Calculated properties

ordered Ga0.5Al0.5N in No. 160 ([11-20] axis strained uniaxially by -1.5%) was studied in DFT (PBEsol), where its volume equals 11 Å³/atom.

Within rSCAN, ordered Ga0.5In0.5N in No. 156 (remark: doubtful: it includes the strain energy of another functional's geometry) is found to have a formation energy of -0.3 eV/atom.

Within PET-MAD-S 1.6 (machine-learned potential), SrCaMoWO8 in I-4 (+2% biaxial strain in the (001) plane) is found to have a volume of 14 Å³/atom.

CdTe (cadmium telluride) in No. 194 was studied in DFT (PBEsol), where its bulk modulus equals 56 GPa. When CdTe (F-43m) is measured, the bulk modulus is 43.7 GPa.

Within WC, BaSnGe3O9 in P-6c2 (at 4 GPa) is found to have an electron effective mass of 0.41 m_e.

Within DFT-LDA, TiNbN2 in P-6m2 is found to have a calculated band gap of 0.0 eV.

Within HSE06@PBE, ordered Hf0.25Zr0.75O2 in No. 25 (+2.4% [001] uniaxial strain, lateral dimensions fixed) is found to have a calculated smallest direct gap of 6.311 eV.

In3Sn in No. 65 (-1.5% (010) biaxial strain) was studied in revPBE, where its calculated band gap equals 0.0 eV. As measured, unstrained In3Sn (I4/mmm) has a band gap of 0 eV (a metal, no gap).

ordered NbAs0.5P0.5 in No. 44 (+1% (001) biaxial strain) was studied in DFT (PBEsol), where its calculated band gap equals 0.0 eV.

Within PBE+D3(BJ), TaSnS3Se in P3m1 is found to have a formation energy of -0.7 eV/atom.

Y4PS3 in No. 221 was studied in DFT (PBE), where its lattice constant a equals 5.561 Å, its density equals 4.661 g/cm³ and its mean distance to the nearest neighbour equals 2.781 Å.

GeTeO4 in No. 65 (under 15 GPa) was studied in DFT (PBEsol) (remark: doubtful), where its shortest distance from Ge to its first shell of neighbours equals 1.849 Å.

Within SevenNet-l3i5 (machine-learned potential), HfZrGe2O8 in No. 21 is found to have a volume of 13 Å³/atom.

CdZnSnO4 in No. 26 was studied in DFT (PBEsol), where its volume equals 12 Å³/atom.

Fe4TeSO12 in No. 65 was studied in PET-OMat-S (machine-learned potential), where its volume equals 10 Å³/atom.

TiWCr2C2 in No. 99 ([110] axis strained uniaxially by -0.75%) was studied in DFT (PBEsol), where its lattice constant a equals 3.011 Å, its lattice constant c equals 7.020 Å, its density equals 9.388 g/cm³, its mean distance to the nearest neighbour equals 1.984 Å, its shortest distance from W to its first shell of neighbours equals 2.101 Å and its longest distance from W to its first shell of neighbours equals 2.138 Å.